Calculated properties

PET-OMAD-S (machine-learned potential) predicts that YScAlN3 in P3m1 has an elastic constant C44 of 115.8 GPa, a Hill-averaged Poisson ratio of 0.252, a longitudinal wave velocity of the polycrystalline aggregate of 8.384 km/s, a polycrystalline shear wave velocity of 4.829 km/s and a Debye temperature (elastic) of 713.3 K.
PET-OMat-S (machine-learned potential) predicts that La3Ni2 in R-3 has an elastic constant C44 of 6.98 GPa, a Hill-averaged Poisson ratio of 0.425, a longitudinal wave velocity of the polycrystalline aggregate of 2.736 km/s, a polycrystalline shear wave velocity of 0.988 km/s and a Debye temperature (elastic) of 113.5 K.
SevenNet-l3i5 (machine-learned potential) predicts that BaHfZn2 in P4/mmm (remark: doubtful: it relaxed to a cell whose proportions differ from the given one's by over 8%) has an elastic constant C44 of 27.56 GPa, a Hill-averaged Poisson ratio of 0.274, a longitudinal wave velocity of the polycrystalline aggregate of 3.154 km/s, a polycrystalline shear wave velocity of 1.760 km/s and a Debye temperature (elastic) of 200.5 K.
LDA gives Ti2ZrS6 in P-3m1 an elastic constant C44 of 19.84 GPa and a Hill-averaged Poisson ratio of 0.205.
r2SCAN gives Pt in Fm-3m an elastic constant C44 of 62.87 GPa, a Hill-averaged Poisson ratio of 0.407, a longitudinal wave velocity of the polycrystalline aggregate of 3.995 km/s, a polycrystalline shear wave velocity of 1.585 km/s and a Debye temperature (elastic) of 214.8 K. In the lab, Pt (Fm-3m) shows a C44 of 76.5 GPa (single crystal, 300 K), a Poisson's ratio of 0.377 (cast), a longitudinal speed of sound of 4080 m/s, or 4.08 km/s (fcc, 293 K), a transverse speed of sound of 1730 m/s (293 K) and a Debye temperature of 230 K (moderate-temperature value).
PET-OMat-S (machine-learned potential) predicts that CaAl2Si2-type BaCd2As2 in P-3m1 has an elastic constant C44 of 21.99 GPa.
PBE gives LiMgAuSn in F-43m an elastic constant C44 of 42.93 GPa and a Hill-averaged Poisson ratio of 0.380.
EAM (force field) predicts that Ta3W4 in R3 has an elastic constant C44 of 102.5 GPa, a Hill-averaged Poisson ratio of 0.309, a longitudinal wave velocity of the polycrystalline aggregate of 4.707 km/s, a polycrystalline shear wave velocity of 2.473 km/s and a Debye temperature (elastic) of 322.4 K.
MACE-MPA-0 (machine-learned potential) gives TeMoO6 in P4/mmm an elastic constant C44 of 63.66 GPa.
MACE-MPA-0 (machine-learned potential) gives Zn4S3Te in P3m1 an elastic constant C44 of 20.60 GPa, a Hill-averaged Poisson ratio of 0.315, a longitudinal wave velocity of the polycrystalline aggregate of 4.454 km/s, a polycrystalline shear wave velocity of 2.315 km/s and a Debye temperature (elastic) of 274.0 K.
PET-OMat-S (machine-learned potential) gives wurtzite GaSb in P63mc (on the lattice of AlSb) an elastic constant C44 of 23.70 GPa, a Hill-averaged Poisson ratio of 0.232, a longitudinal wave velocity of the polycrystalline aggregate of 3.849 km/s, a polycrystalline shear wave velocity of 2.273 km/s and a Debye temperature (elastic) of 240.7 K. As measured, unstrained GaSb (F-43m) has a Poisson's ratio of 0.248 (isotropic average of measured elastic constants), a longitudinal speed of sound of 4.3 km/s and a transverse speed of sound of 2.52 km/s. As measured, unstrained GaSb (zincblende, F-43m) has a Debye temperature of 266.1 K (from elastic constants, referred to 0 K).
MACE-MPA-0 (machine-learned potential) predicts that BaCaRu2O6 in P4/mmm has an elastic constant C44 of 50.47 GPa, a Hill-averaged Poisson ratio of 0.367, a longitudinal wave velocity of the polycrystalline aggregate of 6.136 km/s, a polycrystalline shear wave velocity of 2.810 km/s and a Debye temperature (elastic) of 403.4 K.
SevenNet-0+D3(BJ) (machine-learned potential) predicts that Cs4BiTaF12 in P-3m1 has an elastic constant C44 of 4.73 GPa.
bond-order (force field) predicts that CdZnTe2 in P3m1 has an elastic constant C44 of 21.16 GPa, a Hill-averaged Poisson ratio of 0.315, a longitudinal wave velocity of the polycrystalline aggregate of 3.478 km/s, a polycrystalline shear wave velocity of 1.809 km/s and a Debye temperature (elastic) of 192.4 K.
PET-OMAD-S (machine-learned potential) gives GaAlAsSb in P3m1 an elastic constant C44 of 24.98 GPa.
SevenNet-0 (machine-learned potential) predicts that RhNiAl2 in P4/mmm has an elastic constant C44 of 54.31 GPa and a Hill-averaged Poisson ratio of 0.409.